Calculated properties

(100)-oriented PtCu2 surface in P21/m, 8.9-Å-thick slab; r²SCAN; work function 5.23 eV
V2H in C2/m; PBE; lattice constant a 4.433 Å; lattice constant b 2.954 Å; lattice constant c 4.453 Å; vs observed: a = 4.457, b = 3.002, c = 4.476 Å (powder, 300 K, on the paper's own axes)
TaW in Cmmm; LDA; formation energy -0.08 eV/atom
(11-20)-oriented Al2Ni surface in P-3m1, 8.3-Å-thick slab; PBEsol; surface energy 1.58 J/m2
TiCrTa2O8 in Imm2; CHGNet 0.3.0 (machine-learned potential); volume 11.5 Å³/atom
ZrTiPt2Si4 in Pm, Au substituting for Pt (AuPt) (site 1 of 2), 25% Au substitution; PBEsol; density of states within about 0.4 eV of the Fermi level 0.420 states/eV per atom
Sr4Al2TaNbO12 in I4/mmm; r²SCAN; volume 12.1 Å³/atom
Zr3SiO8 in P-43m, neutral vacancy on the Zr sublattice (VZr), 48 atoms per supercell, pure elements as reference; PBEsol; formation energy 16.38 eV